* AlGaMgSe$_{4}$ (I$\bar{4}$), at 1 GPa: PET-MAD-S 1.6+D3(BJ) (machine-learned potential) atomic volume 24.4 A^3/atom
* SiGe (P3m1): DFT (LDA) atomic volume 20.9 A^3/atom
* ScSbGe$_{2}$Te$_{2}$ (P4mm): DFT (PBEsol) atomic volume 23.1 A^3/atom
* monoclinic barium bismuthate (C2/m), +3% biaxial strain in the (100) plane: DFT (PBE) atomic volume 17.8 A^3/atom; vs expt.: unstrained BaBiO3 (C2/m): volume 16.51 Å³/atom (diffraction)
* HfPtS4 (P-4m2): DFT (PBEsol) atomic volume 18.1 A^3/atom
* Ga$_{3}$P$_{2}$As (P3m1): PET-OMat-S (machine-learned potential) atomic volume 21.8 A^3/atom
* Zn$_{3}$Ag (P$\bar{6}$m2), +3.6% biaxial strain in the (0001) plane: PBE+D4 atomic volume 15.7 A^3/atom
* MnFe (P4/mmm): DFT (PBEsol) (remark: doubtful) atomic volume 10.0 A^3/atom
* MoTi$_{2}$ZrN$_{4}$ (R3m): CHGNet 0.3.0 (machine-learned potential) atomic volume 10.4 A^3/atom
* Ga$_{3}$InN$_{2}$As$_{2}$ (Pm), at 4 GPa: SevenNet-l3i5 (machine-learned potential) atomic volume 17.5 A^3/atom
* NbTaZrN$_{3}$ (Imm2), +1.2% biaxial strain in the (001) plane: PET-OMAD-S (machine-learned potential) atomic volume 11.1 A^3/atom
* CO$_{2}$ (carbon dioxide) (C2): PET-OMAD-S (machine-learned potential) atomic volume 9.2 A^3/atom; vs expt.: CO2 (Pa-3): volume 14.82 Å³/atom (150 K, diffraction)
* ZrTi7N4 (Cm), -1% biaxial strain in the (001) plane: GFN1-xTB (tight binding) (remark: doubtful: it relaxed to a cell whose proportions differ from the given one's by over 8%) atomic volume 12.1 A^3/atom
* rutile GeO2 (P42/mnm): DFT (PBE) atomic volume 9.8 A^3/atom; vs expt.: volume 9.26 Å³/atom (diffraction)
* MoTaS$_{4}$ (P$\bar{6}$m2): PBE+D3(BJ) atomic volume 18.0 A^3/atom
* CoCuAg (I4mm), at 3 GPa: DFT (PBEsol) atomic volume 12.7 A^3/atom
* TiNF (titanium nitride fluoride) (F$\bar{4}$3m): DFT (r2SCAN) atomic volume 9.8 A^3/atom
* Co$_{6}$YCeB$_{4}$ (P6/mmm), +1.5% biaxial strain in the (0001) plane: DFT (PBEsol) atomic volume 10.8 A^3/atom
* Al$_{3}$Ga$_{2}$InN$_{6}$ (Cm), -1.2% biaxial strain in the (010) plane: PET-OMat-S (machine-learned potential) atomic volume 11.6 A^3/atom
* α-quartz silicon dioxide (P3$_{2}$21): SevenNet-0+D3(BJ) (machine-learned potential) atomic volume 12.6 A^3/atom; vs expt.: volume 12.57 Å³/atom (diffraction)
* Li$_{2}$PtF$_{6}$ (lithium hexafluoroplatinate(IV)) (P4$_{2}$/mnm), +3% biaxial strain in the (001) plane: PET-OMAD-S (machine-learned potential) atomic volume 11.5 A^3/atom; vs expt.: unstrained Li2PtF6 (P42/mnm): volume 10.93 Å³/atom (150 K, diffraction)
* PtFeBO4 (Pnma): PBE+U atomic volume 13.4 A^3/atom
* InB$_{5}$N$_{6}$ (P$\bar{6}$m2): PBE+D3(BJ) atomic volume 11.3 A^3/atom
* In5N2As3 (C2), -0.5% biaxial strain in the (001) plane: DFT (LDA) atomic volume 21.7 A^3/atom